First-principles data

According to MACE-MPA-0 (machine-learned potential), SrCuGe3 (I4mm) (remark: without LO-TO splitting) has a highest optical phonon frequency at Γ of 178 cm-1.
According to LDA, Ti2W3 (R-3m) (remark: without LO-TO splitting) has a highest optical phonon frequency at Γ of 283 cm-1.
According to PET-MAD-S 1.6 (machine-learned potential), La2InAl (P4/mmm) (remark: doubtful: it relaxed to a cell whose proportions differ from the given one's by over 8%; without LO-TO splitting) has a highest optical phonon frequency at Γ of 181 cm-1.
At the PBEsol level, CuIn₃P₂Se₂ (P-4m2) (remark: without LO-TO splitting) shows a highest optical phonon frequency at Γ of 322 cm-1.
At the PBEsol level, RaSrMgMoO6 (F-43m) (on the lattice of BaSrMgMoO6) (remark: without LO-TO splitting) shows a highest optical phonon frequency at Γ of 802 cm-1.
At the LDA level, In3GaSb4 (P-4m2) (remark: without LO-TO splitting) shows a highest optical phonon frequency at Γ of 206 cm-1.
According to PET-OMat-S (machine-learned potential), V₃Se (Pm-3n) (remark: without LO-TO splitting) has a highest optical phonon frequency at Γ of 286 cm-1.
According to r²SCAN, CuGaCl₄ (I-4) (-2% (001) biaxial strain) (remark: without LO-TO splitting) has a highest optical phonon frequency at Γ of 356 cm-1.
At the PBEsol level, δ-tungsten carbide (remark: without LO-TO splitting) shows a highest optical phonon frequency at Γ of 624 cm-1.
According to r²SCAN, SrRuPb2O6 (R-3) (remark: without LO-TO splitting) has a highest optical phonon frequency at Γ of 672 cm-1.
At the r²SCAN level, strontium pyrotantalate (Sr₂Ta₂O₇) (Cmcm) (+2.25% [100]/[001] shear strain) (remark: without LO-TO splitting) shows a highest optical phonon frequency at Γ of 878 cm-1.
According to PBEsol, wolframite-type indium vanadate (+3% (001) biaxial strain, out-of-plane dimension fixed) (remark: without LO-TO splitting) has a highest optical phonon frequency at Γ of 757 cm-1. In experiments on unstrained InVO4 (Cmcm), the highest zone-centre phonon is 918 cm⁻¹ (Raman).